First-principles data

We ran DFT-PBE on Ti2NiRuSb2 (I-42d) and found that its calculated bandgap is 0.39 eV.
When Gd2MgSeS3 (R-3m) is calculated with hybrid DFT (HSE06), the calculated smallest direct band-gap energy Eg,dir is 2.30 eV.
When RbTaF6 (R-3) is calculated with DFT (r2SCAN), the electronic dielectric permittivity εel (r2SCAN meta-GGA) is 2.19.
We ran r²SCAN+U+rVV10 on MnSbF8 (P-1) and found that its calculated bandgap is 2.72 eV.
When Rb2NiFeO4 (I-4) is calculated with r²SCAN+U, the volume per atom is 16.5 A^3/atom.
We ran r²SCAN+rVV10 on rock-salt mercuric oxide (Fm-3m) and found that its ΔHf is -0.32 eV atom⁻¹. Experiment gives HgO (Pnma) a formation enthalpy of -91 kJ/mol (298 K, Kubaschewski thermochemical tables).
When U2Si (P6/mmm) is calculated with DFT (r2SCAN), the compression modulus is 153 GPa.
When CdBe3Te4 (I-42m) is calculated with DFT-PBE, the net spin moment is 0.00 μB per atom.
When NaMn2N3 (C2) is calculated with DFT (r2SCAN), the crystallographic density Dx is 5.10 g/cc, the energy above the convex hull of competing phases is 151 meV atom⁻¹, the cohesive energy of the solid is 3.96 eV atom⁻¹ and the DOS at EF is 0.13 per eV per atom.
We ran hybrid DFT (HSE06) on CaOsN2 (R-3m) and found that its calculated bandgap is 0.00 eV.
We ran DFT-PBE on Nb7Ir6B7 (P-6) and found that its volume per atom is 12.5 A^3/atom.
We ran DFT (r2SCAN) on MnCoNiSb (F-43m) and found that its crystallographic density Dx is 8.79 g/cc, its energy above the convex hull of competing phases is 171 meV atom⁻¹, its cohesive energy of the solid is 3.90 eV atom⁻¹ and its DOS at EF is 0.58 per eV per atom.
We ran DFT (r2SCAN) on Th2AsON (Cmmm) and found that its net spin moment is 0.00 μB per atom.
We ran DFT (r2SCAN) on K2CrAs2 (Cmcm) and found that its net spin moment is 0.00 μB per atom.
When ordered Mg0.5Zn0.5Te (I-42d) is calculated with DFT (r2SCAN), the ΔHf is -0.80 eV atom⁻¹.
When lithium thiophosphate (Pmn2_1) is calculated with TASK, the calculated Eg,dir^TASK − Eg,fund^TASK is 0.01 eV.
When Li3BeCd2P3 (Cc) is calculated with DFT (r2SCAN), the ΔHf is -0.56 eV atom⁻¹.
When K3CuCoO4 (P-1) is calculated with DFT (r2SCAN), the net spin moment is 0.00 μB per atom.
When K2Tl4(CO3)3 (Cm) is calculated with DFT (r2SCAN), the ΔHf is -1.43 eV atom⁻¹.
When PbBiO2Br (P4/mmm) is calculated with hybrid DFT (HSE06), the calculated smallest direct band-gap energy Eg,dir is 1.63 eV. As measured, PbBiO2Br (I4/mmm) has a band gap of 2.47 eV.
We ran r²SCAN+U on vanadium oxydifluoride (Cc) and found that its crystallographic density Dx is 3.55 g/cc and its energy above the convex hull of competing phases is -14 meV atom⁻¹. In experiments on VOF2 (phase not stated), the density is 3.396 g/cm³ (293 K, pycnometry).
When Rb3AcBr6 (P2_1/c) is calculated with hybrid DFT (HSE06), the calculated smallest direct band-gap energy Eg,dir is 5.73 eV.
We ran r²SCAN+rVV10 on cubic perovskite rubidium tin iodide and found that its ΔHf is -0.96 eV atom⁻¹.
When lithium indium diselenide (R-3m) is calculated with DFT (r2SCAN), the volume per atom is 21.7 A^3/atom.
We ran hybrid DFT (HSE06) on KBS2 (C2/c) and found that its calculated smallest direct band-gap energy Eg,dir is 3.97 eV.
We ran diffusion Monte Carlo on cohesion (with LDA's fixed nodes, against r²SCAN) on Ca3AlAs3 (Pnma) and found that its DMC correction to E_coh is -0.27 eV atom⁻¹.
When Hf3V2Si3 (P6_3/mcm) is calculated with DFT (r2SCAN), the crystallographic density Dx is 9.40 g/cc and the cohesive energy of the solid is 6.09 eV atom⁻¹.
We ran r²SCAN+rVV10 on Cr2GeS4 (P2/m) and found that its crystallographic density Dx is 3.96 g/cc, its cohesive energy of the solid is 4.18 eV atom⁻¹ and its DOS at EF is 0.044 per eV per atom.
We ran DFT-PBE on D023 titanium trialuminide (I4/mmm) and found that its crystallographic density Dx is 3.38 g/cc, its energy above the convex hull of competing phases is -76 meV atom⁻¹, its cohesive energy of the solid is 4.30 eV atom⁻¹ and its DOS at EF is 0.35 per eV per atom. Experimentally, TiAl3 (D0_22, I4/mmm) has a density of 3.45 g/cm³.
We ran r²SCAN+rVV10 on Cs2AuCl4 (Cmmm) and found that its net spin moment is 0.00 μB per atom.
When Rb2YCuSb2 (P-4m2) is calculated with DFT (r2SCAN), the volume per atom is 34.1 A^3/atom.
When Ba3SrBi2O9 (P-3m1) is calculated with DFT (r2SCAN), the net spin moment is 0.00 μB per atom.